Within PBE, titanium(IV) sulfide (space group P2_1/m, No. 11) is found to have a V/N of 17.9 A^3/atom. Measurements on TiS2 (C2/m) find a volume of 39.12 Å³/atom (diffraction). Within r2SCAN, ZrMn2FePt4 (space group P4/mmm, No. 123) is found to have a density of 14.08 g/cc, a cohesive energy of 5.71 eV/atom and a DOS(EF) of 0.398 per eV per atom. Within r2SCAN, Lu3Rh4Ge4 (space group Immm) is found to have a calculated band-gap energy of 0.00 eV. tetragonal Na2ZnSnS4 (compare: mixture) was studied in PBE, where its DFT-PBE atomic volume equals 25.55 A^3/atom and its PBE formation energy equals -0.842 eV/atom. Within r2SCAN, lithium tantalate (space group Im-3, No. 204) is found to have a net magnetic moment μ of 0.00 μB per atom. Cs2KBi (space group F-43m, No. 216) was studied in r2SCAN, where its E_f equals -0.51 eV/atom. Within r2SCAN, Ba4Mn3NbO12 (space group R-3m) is found to have a V/N of 13.3 A^3/atom. Li2Al2SiTe6 (space group Cc) was studied in r²SCANh, where its calculated Eg (direct) equals 1.62 eV, its bandgap calculated with spin–orbit coupling (SOC) equals 1.52 eV, its density equals 4.15 g/cc and its energy relative to competing phases equals 29 meV per atom. Within r2SCAN, Ir2BeAl (space group Fm-3m, No. 225) is found to have an E_f of -0.83 eV/atom. Within r2SCAN, Mn(NH3)S (space group P2_1/m, No. 11) is found to have a net magnetic moment μ of 0.00 μB per atom. monoclinic CaSi2O5 was studied in r2SCAN, where its K0 equals 181 GPa. Measurements on it find a bulk modulus of 178.2 GPa (titanite structure, A2/a, isothermal, high-pressure phase, K' fixed at 4, high-pressure X-ray diffraction). Within HSE06, Sr2LuNbO6 (space group P2_1/c, No. 14) is found to have a calculated band-gap energy of 4.95 eV. CsSnF3 (space group R3m) was studied in G₀W₀@r²SCAN, where its lowest direct r2SCAN+G0W0 bandgap equals 5.90 eV and its ΔEg (direct minus fundamental, G0W0 from r²SCAN) equals 0.00 eV. Within r2SCAN, Na2RuO3 (space group C2/m, No. 12) is found to have a V/N of 11.1 A^3/atom. As measured, Na2RuO3 (C2/c) has a volume of 11.30 Å³/atom (diffraction). CaRuSiO5 (space group C2/c, No. 15) was studied in r2SCAN, where its density equals 4.47 g/cc and its cohesive energy equals 5.87 eV/atom. Na2CdSe2 (space group P21/m) was studied in r2SCAN, where its high-frequency dielectric constant ε∞ (r2SCAN) equals 4.84.